First-principles data

formula; symmetry; case; functional; remark; result; measured
GaAlO3; R-3; Pb substituting for Ga, 1 in 8; AM05; doubtful: it includes the strain energy of another functional's geometry; energy of substitution 4.67 eV; -
ordered Ga₁.₅Al₀.₅O₃; #8; neutral Al antisite on the Ga site (site 3 of 3), 30-atom supercell; PBEsol; -; "calculated largest spacing between adjacent energy levels near the Fermi level 2.428 eV; calculated energy gap between occupied and unoccupied states 2.428 eV"; Ga1.5Al0.5O3 (alloy, monoclinic beta, C2/m): band gap = 5.15 eV (film, XPS energy loss onset)
GaAlN2; P3m1; (11-20) surface, 6.3 Å film; PBE; -; "average nearest-neighbor distance 1.857 Å; distance between the top and bottom atomic planes of the slab 4.900 Å; closest atom–atom distance 1.785 Å"; -
Fe₆AlInC₂; #225; -; r²SCAN; doubtful; compression modulus 168 GPa; -
CoNiSi₂; #26; (010) facet, 11.5-Å-thick slab; PET-OMat-S (machine-learned potential); -; surface energy σ 2.89 J/m^2; -
MoNiSi; #216; (110) facet, 5.9-Å-thick slab; PBE; doubtful; "D(E) averaged from about 0.2 eV below to about 0.2 eV above EF 0.546 states/eV per atom; maximum site-projected spin moment 0.000 μ_B"; -
ZrTiInN; P-6m2; Cd substituting for In (next to 6 In and 6 Ti), 1 in 8; PBE; -; D(E) averaged from about 0.4 eV below to about 0.4 eV above EF 0.486 states/eV per atom; -
ordered Al₀.₂₅In₀.₇₅N; #221; -; PBEsol; -; volume per atom 11.7 Å^3/atom; -
TaC; -; (001) film, slab thickness of about 11 Å; PBE; -; D(E) averaged from about 0.2 eV below to about 0.2 eV above EF 0.348 states/eV per atom; -
NbWTe₂S₂; -; sheet; LDA; -; work function 5.17 eV; -
CdHg3Te4; P-43m; -; PBE+D3; -; ΔE_mix vs. F4̄3m CdTe and F4̄3m HgTe 3.562 meV per atom; -
CoCu; P-6m2; (11-20) surface, 6.1 Å film; PBEsol; -; net magnetization 0.85 μ_B/atom; -